First-principles data

## ordered In$_{0.25}$Ga$_{0.75}$N [P3m1]
r²SCAN results
calculated widest band gap in the vicinity of the Fermi level: 1.062 eV
calculated HOMO-LUMO gap: 1.062 eV
experiment: In0.25Ga0.75N (alloy, wurtzite, P63mc): band gap 2.71 eV (film, spectroscopic ellipsometry)

## ordered BaI$_{0.25}$Cl$_{1.75}$ [Pm], neutral H interstitial, 24-atom cell
LDA results
remark: doubtful: differences from other cells or methods may come from unequal k-meshes, smearings or other settings
maximum local spin moment: 0.559 μ_B

## HfS$_2$, neutral antisite S on the Hf sublattice in a sheet, 36-atom cell
PBE results
calculated widest band gap in the vicinity of the Fermi level: 1.151 eV
calculated HOMO-LUMO gap: 1.151 eV

## TiN [P6$_3$/mmc], (10$\bar{1}$0) slab, 10.1 Å film
PBEsol results
N(E) within ~0.2 eV of E$_F$: 0.421 states/eV per atom

## Pb$_2$Sn$_2$SeS$_3$ [P4/mmm]
HSE06 results
remark: doubtful: it includes the strain energy of another functional's geometry
energy of mixing ΔE$_{mix}$ (reference states: Pb$_4$SeS$_3$ and Sn$_4$SeS$_3$, both in space group Pm$\bar{3}$m): 13.59 meV atom⁻¹

## thortveitite-type Y$_2$Si$_2$O$_7$, substitutional Ga on the Si site, 25% Ga
r²SCAN results
total magnetization of the cell: 1 μ_B
maximum local spin moment: 0.271 μ_B

## Zn$_5$MgO$_6$ [P2]
r²SCAN results
a-axis length: 4.561 Å
unit cell dimension b: 4.557 Å
c-axis length: 7.213 Å

## ordered Mg$_{0.5}$Zn$_{0.5}$F$_2$ [Cmmm], neutral F-site vacancy (next to 2 Mg and 1 Zn), under -2% of biaxial strain in the (001) plane ({001} on the underlying tetragonal axes), 24-atom cell
TPSS results
maximum local spin moment: 0.269 μ_B

## Ni$_3$Pd$_2$PtSi$_3$ [Amm2], (0 1 0) slab, 5.3 Å film
PBE results
mean nearest-neighbour (NN) spacing: 2.339 Å
z$_{max}$ − z$_{min}$ of the slab's atomic positions: 3.953 Å
shortest interatomic contact: 2.296 Å

## Si$_3$C [R$\bar{3}$m]
GFN1-xTB (tight binding) results
N(E) within ~0.4 eV of E$_F$: 0.161 states/eV per atom

## PtTe$_2$ [P$\bar{3}$m1]
revPBE results
N(E) within ~0.2 eV of E$_F$: 0.424 states/eV per atom

## ordered Sc$_{0.5}$Al$_{0.5}$N [P4/mmm], neutral Al-site vacancy, 32-atom cell
HSE06 results
remark: doubtful: the moment doesn't fit the electron count, so bands are partly filled on this k-mesh
calculated widest band gap in the vicinity of the Fermi level: 1.477 eV
calculated HOMO-LUMO gap: 0.000 eV
total magnetization of the cell: 1.504 μ_B
maximum local spin moment: 0.131 μ_B

## wurtzite SiC, neutral antisite C on the Si sublattice, 48-atom cell, C-rich
r²SCAN results
defect formation energy: 3.13 eV

## Mo2Cr [I4/mmm]
PBE results
calculated bandgap: 0.00 eV

## Sn$_2$AuCu$_2$Ag [I4mm], (1 0 0) slab, 4.1 Å film
PET-MAD-S 1.6 (machine-learned potential) results
γ$_{surf}$: 0.82 J/m²

## Cd2ZnTe3 [Pm]
PET-OMAD-S (machine-learned potential) results
V/N: 32.0 Å³ per atom

## PbMgSSe [R3m], substitutional Cl on the Se site, 25% Cl
PBEsol results
a-axis length: 3.887 Å
c-axis length: 20.79 Å
average distance from the dopant site to its 6 nearest neighbors: 2.929 Å
volume change per atom: -0.924 %

## hexagonal CdSe, (10$\bar{1}$0) slab, 11.4 Å film
WC results
remark: doubtful: it includes the strain energy of another functional's geometry
γ$_{surf}$: 0.36 J/m²

## TaNbN2 [Pmm2], (010) surface, 13.2 Å film
PBEsol results
work function: 4.35 eV

## GaAlSc$_2$O$_6$ [R3]
PBE results
calculated bandgap: 4.49 eV

## ferrite (Fe), (1 1 0) slab, 6.0 Å film
BLYP results
N(E) within ~0.2 eV of E$_F$: 1.066 states/eV per atom
degree of spin polarisation around E$_F$: -66.25 %
maximum local spin moment: 2.769 μ_B

## Ti$_2$Ba$_3$O$_7$ [Fmm2], substitutional H on the O site (site 3 of 3), 1 in 14
PBE results
remark: doubtful: the moment doesn't fit the electron count, so bands are partly filled on this k-mesh
total magnetization of the cell: 0.712 μ_B
maximum local spin moment: 0.164 μ_B

## ScGe$_2$SbTe$_5$ [P3m1], neutral Sb-site vacancy, 36-atom cell
rVV10 results
calculated widest band gap in the vicinity of the Fermi level: 0.556 eV
calculated HOMO-LUMO gap: 0.000 eV

## SnCuO$_2$ [P4mm], sheet, 2 layers
PBE+D3(BJ) results
remark: doubtful
cleavage energy E$_{cl}$: 0.43 J/m²

## ordered ZnSe$_{0.5}$Te$_{0.5}$ [P3m1]
PBEsol results
minimum optical phonon frequency ω$_{min}$ at the Γ point (imaginary modes negative): 41.64 cm⁻¹

## ScAl7N8 [Cm], Hg substituting for Al (site 3 of 5), 14.3% Hg
PBE results
total magnetization of the cell: 1 μ_B
maximum local spin moment: 0.189 μ_B

## Mg3Zn5O8 [Cm], neutral O vacancy (site 4 of 6), 32-atom cell, from the pure elements
MACE-MPA-0+D3(BJ) (machine-learned potential) results
defect formation energy: 4.42 eV

## Mo$_2$W [P$\bar{3}$m1], (10$\bar{1}$0) slab, 3.8 Å film
LDA results
mean nearest-neighbour (NN) spacing: 2.423 Å
z$_{max}$ − z$_{min}$ of the slab's atomic positions: 2.187 Å
shortest interatomic contact: 2.309 Å

## ordered ZnS$_{0.6}$Se$_{0.4}$ [R3m]
PBE results
remark: doubtful: it includes the strain energy of another functional's geometry
enthalpy of formation: -0.79 eV per atom

## TiZrSrBaO$_6$ [F$\bar{4}$3m]
WC results
remark: doubtful
hole effective mass m$_h$* harmonically averaged over directions: 1.198 m0

## Al$_4$GeO$_8$ [C2/m], (0 0 1) slab, 15.2 Å film
PBE results
ionization potential (IP): 6.58 eV

## AlSb [F$\bar{4}$3m], substitutional P on the Sb site, 1 in 16
PET-OMAD-S (machine-learned potential) results
substitution energy: -0.61 eV